[PBEsol] InVO2 (R-3m): density of states within about 0.2 eV of the Fermi level = 0.800 states/eV per atom, mean Fermi velocity = 2.096 10⁵ m/s, spin polarisation near the Fermi level = 81.73 %, largest spin moment on one atom = 1.337 μB
[HSE06] GaScN2 (R-3m), pressure: 5 GPa: calculated band gap = 2.61 eV
[PBEsol] GaAlB2N4 (Cm) (remark: without LO-TO splitting): highest zone-center phonon frequency = 990 cm⁻¹
[HSE06] Sn3SbO4F3 (R3): calculated smallest direct gap = 4.014 eV, hole mass (harmonic mean over directions) = 3.384 m_e
[vdW-DF3-opt1] ReSSe (F-43m): hole mass (harmonic mean over directions) = 0.533 m_e
[PBEsol] BeMgPH (P3m1): volume = 11.8 Å³ per atom
[PBEsol] TaTlLiKSe4 (I222): lowest optical phonon at the zone centre (negative if imaginary) = 21.15 cm⁻¹, mean electronic relative permittivity = 6.814, long-wavelength refractive index (mean over directions) = 2.610
[HSE06] Ir2AlGa (Fm-3m), on the lattice of Ir2ZnGa: density of states within about 0.2 eV of the Fermi level = 0.181 states/eV per atom, mean Fermi velocity = 5.770 10⁵ m/s
[HSE06] SnCdCu2S2Se2 (Fmm2): formation energy = -0.52 eV per atom
[r2SCAN] Y3Au3Ag3Al2Ga (Imm2), +3.6% uniaxial strain along [001]: density of states within about 0.4 eV of the Fermi level = 0.349 states/eV per atom, energy relative to the unstrained cell = 3.338 meV/atom, uniaxial stress, positive in tension = 1.350 GPa
[r2SCAN] InPd3 (Pm-3m), under uniaxial strain of +1.6% in the [110] direction (remark: without LO-TO splitting): highest zone-center phonon frequency = 197 cm⁻¹
[PBEsol] Bi2GeS (I-42d), on the lattice of Tl2GeS: lowest optical phonon at the zone centre (negative if imaginary) = -102.3 cm⁻¹
[PBEsol] MgZnS2 (Pna21), +0.5% biaxial strain in the (001) plane: volume = 21.0 Å³ per atom
[rev-vdW-DF2] In2SSe2 (I41md) (remark: doubtful: it includes the strain energy of another functional's geometry): formation energy = -0.48 eV per atom
[r2SCAN] B2 MgAg (Pm-3m): lattice constant a = 3.299 Å, density = 6.112 g/cm³, mean distance to the nearest neighbour = 2.857 Å, mean distance from Ag to its 8 nearest neighbours = 2.857 Å [measured: a = 3.28 Å (diffraction), density = 6.111 g/cm³ (beta', single crystal, 77 K)]
[r2SCAN] Ga3PSb2 (Imm2): volume = 25.7 Å³ per atom
[PET-OMAD-S (machine-learned potential)] Al2CuV (P4/mmm): formation energy = -0.26 eV per atom
[HSE06] CdHg3Te4 (R3m), at 2 GPa: volume = 33.8 Å³ per atom
[SCAN0] Al2TeSSe (Cc): calculated smallest direct gap = 4.226 eV
[r²SCAN+D4] β-Be3N2: calculated smallest direct gap = 5.476 eV [measured: Be3N2 (Ia-3): band gap = 3.8 eV (film, ellipsometry)]
[TM] epsilon-TaN (P-62m), (0001)-plane biaxial strain: -1.6%: density of states within about 0.2 eV of the Fermi level = 0.091 states/eV per atom, energy relative to the unstrained cell = 13.20 meV/atom, mean in-plane stress, positive in tension = -11.57 GPa
[rSCAN] Cu4ZnS4Te (I-4): calculated band gap = 0.00 eV
[vdW-DF3-opt1] Ga3InPSb2As (Pmm2): formation energy = -0.16 eV per atom
[r2SCAN] NaCuSe (Cmcm), at 8 GPa: static dielectric constant = 10.2
[LDA] Sn2STe (Cm): volume = 26.6 Å³ per atom
[HISS] Hg2Zn4TeSSe4 (C2): hole mass (harmonic mean over directions) = 0.291 m_e, shear modulus (Hill average) = 25.69 GPa, Young's modulus (Hill average) = 67.74 GPa, highest zone-centre vibration of the computed cell = 294.1 cm⁻¹, energy of mixing from HgZn2SSe2 and HgZn2TeSe2 in the Imm2 structure = 1.799 meV/atom, Poisson's ratio (Hill average) = 0.319
[BLYP] CuRuP (F-43m): density of states within about 0.2 eV of the Fermi level = 0.554 states/eV per atom, mean Fermi velocity = 5.748 10⁵ m/s, shear modulus (Hill average) = 45.83 GPa, Young's modulus (Hill average) = 124.7 GPa, elastic constant C11 = 208.2 GPa, elastic constant C12 = 119.5 GPa
[PET-MAD-S 1.6 (machine-learned potential)] Nb3MoRu2 (Cmmm), +1.5% biaxial strain in the (001) plane, other dimensions held (remark: without LO-TO splitting): highest zone-center phonon frequency = 216 cm⁻¹
[PET-OMat-S (machine-learned potential)] Hf3NiN (Cmcm): volume = 15.7 Å³ per atom
[PBEsol] CSi7 (Cm): density of states within about 0.2 eV of the Fermi level = 0.068 states/eV per atom
[rSCAN] AgRbPo (P4/nmm): formation energy = -0.57 eV per atom
[r2SCAN] LuTaSe4 (P2/c), -2% uniaxial strain along [010] (remark: without LO-TO splitting): highest zone-center phonon frequency = 269 cm⁻¹